{"formula": "Mg4ZrN4", "sg": "P-43m", "case": "+1% biaxial strain in the (001) plane", "xc": "rVV10", "computed smallest direct gap [eV]": 2.666}
{"formula": "Hf3Si3N8", "sg": "R3", "xc": "PET-OMat-S (machine-learned potential)", "elastic constant C44 [GPa]": 85.45, "Poisson's ratio (Hill average)": 0.292, "longitudinal speed of sound in a polycrystal [km/s]": 6.032, "transverse speed of sound in a polycrystal [km/s]": 3.268, "elastic Debye temperature [K]": 476.2}
{"formula": "LaB2O4Cl", "sg": "P-1", "case": "at 8 GPa", "xc": "DFT-PBEsol", "volume [Å³ per atom]": 12, "experimental value": "LaB2O4Cl (P-1) at ambient pressure: volume = 13.53 Å³/atom (diffraction)"}
{"formula": "Fe2Co2PtNi", "sg": "Amm2", "case": "+2.4% biaxial strain in the (010) plane", "xc": "DFT-PBEsol", "longest distance from Fe to its first shell of neighbours [Å]": 2.612, "strain normal to the (010) plane [%]": -2.954}
{"formula": "Pt3Co2Ni", "sg": "Cmmm, No. 65", "xc": "PET-OMat-S (machine-learned potential)", "formation energy [eV per atom]": -0.1}
{"formula": "β-BiI", "sg": "C2/m, No. 12", "case": "ε_biax = +1.2% in the (100) plane", "xc": "DFT (LDA)", "volume [Å³ per atom]": 39, "experimental value": "unstrained BiI (C2/m): volume = 39.78 Å³/atom (diffraction)"}
{"formula": "Li2PdH4", "sg": "I4/mmm, No. 139", "xc": "MACE-MPA-0+D3(BJ) (machine-learned potential)", "bulk modulus [GPa]": 34}
{"formula": "Sr2Zr2Se3Te3", "sg": "Amm2", "xc": "r2SCAN+rVV10", "density of states within about 0.2 eV of the Fermi level [states/eV per atom]": 0.206}
{"formula": "PtAl", "sg": "P4/mmm, No. 123", "xc": "DFT-PBE", "density of states within about 0.4 eV of the Fermi level [states/eV per atom]": 0.333}
{"formula": "AlCu", "sg": "Pm-3m", "xc": "AM05", "volume [Å³ per atom]": 13, "experimental value": "AlCu (C2/m): volume = 14.03 Å³/atom (diffraction)"}
{"formula": "Ga2AlAs2Sb", "sg": "Cm, No. 8", "case": "uniaxially strained by -2.25% along [001]", "xc": "DFT-HSE06", "computed smallest direct gap [eV]": 1.262}
{"formula": "W4MoCAs4", "sg": "P3m1", "case": "-2.25% biaxial strain in the (11-20) plane, other dimensions held", "xc": "DFT-PBEsol", "density of states within about 0.2 eV of the Fermi level [states/eV per atom]": 0.423, "energy relative to the unstrained cell [meV/atom]": 30.11, "mean in-plane stress, positive in tension [GPa]": -15.32}